{"formula": "MgZnSi2P4", "sg": "I-4", "case": "P-site Sn, 1-in-16 replacement", "xc": "DD-PBE0", "remark": "doubtful: the run may have ended in a false, metastable or unconverged electronic or spin state", "calculated max. energy gap near EF [eV]": 0.424, "calculated energy gap between occupied and unoccupied states [eV]": 0.000, "cell spin magnetic moment [μB]": 0.500, "largest local magnetic moment (spin contribution) [μB]": 0.100}
{"formula": "calcium orthovanadate", "sg": "C2/m", "case": "vanadium-site Co, 1-in-8 replacement", "xc": "GAM", "remark": "doubtful", "calculated max. energy gap near EF [eV]": 0.881, "expt.": "undoped Ca3V2O8 (R3c): optical gap = 3.55 eV (powder, UV-vis diffuse reflectance onset)"}
{"formula": "InAl2N3", "sg": "R3", "xc": "hybrid DFT (HSE06)", "calculated max. energy gap near EF [eV]": 3.255, "calculated energy gap between occupied and unoccupied states [eV]": 3.255}
{"formula": "chalcopyrite CuGaS2", "sg": "I-42d", "case": "Sb substituting for S, 1 in 16", "xc": "hybrid DFT (HSE06)", "calculated max. energy gap near EF [eV]": 0.743, "calculated energy gap between occupied and unoccupied states [eV]": 0.305, "cell spin magnetic moment [μB]": 1, "largest local magnetic moment (spin contribution) [μB]": 0.372, "expt.": "undoped CuGaS2 (chalcopyrite, I-42d): band gap = 2.43 eV"}
{"formula": "MgCd4Te5", "sg": "R3m", "case": "Te-site Se (site 5 of 5), 1-in-20 replacement", "xc": "DFT (LDA)", "calculated max. energy gap near EF [eV]": 0.587, "calculated energy gap between occupied and unoccupied states [eV]": 0.587}
{"formula": "GaAl3Sb4", "sg": "Pm", "case": "neutral vacant Al site (site 1 of 3), 32 atoms/cell", "xc": "HLE17", "calculated max. energy gap near EF [eV]": 0.653, "calculated energy gap between occupied and unoccupied states [eV]": 0.000}
{"formula": "Sn2Ge4SeTe5", "sg": "P1", "xc": "hybrid DFT (HSE06)", "calculated max. energy gap near EF [eV]": 0.464, "calculated energy gap between occupied and unoccupied states [eV]": 0.464}
{"formula": "Ag3TaSSe3", "sg": "R3m", "case": "neutral vacant S site, 32 atoms/cell", "xc": "B1WC", "calculated max. energy gap near EF [eV]": 2.448, "calculated energy gap between occupied and unoccupied states [eV]": 2.448}
{"formula": "SrZrO3", "sg": "Pnma", "case": "P substituting for O (site 2 of 2), 8.33% P", "xc": "HISS", "calculated max. energy gap near EF [eV]": 1.956, "calculated energy gap between occupied and unoccupied states [eV]": 1.956, "cell spin magnetic moment [μB]": 1, "largest local magnetic moment (spin contribution) [μB]": 0.546}
{"formula": "Ga4Al2AsSb5", "sg": "P1", "case": "neutral Ga vacancy (site 2 of 4), 36-atom cell", "xc": "PBEsol+D3(BJ)", "calculated max. energy gap near EF [eV]": 0.382, "calculated energy gap between occupied and unoccupied states [eV]": 0.000}
{"formula": "LiLuNiSn", "sg": "F-43m", "case": "Lu-site Y, 1-in-8 replacement", "xc": "MS-B86bl", "calculated max. energy gap near EF [eV]": 0.418, "calculated energy gap between occupied and unoccupied states [eV]": 0.418}
{"formula": "BaLaAuTe3", "sg": "P2_1/m", "case": "neutral vacant Te site (next to 3 Au, 2 Ba and 1 La), 24 atoms/cell", "xc": "hybrid DFT (HSE06)", "calculated max. energy gap near EF [eV]": 1.059, "calculated energy gap between occupied and unoccupied states [eV]": 1.059}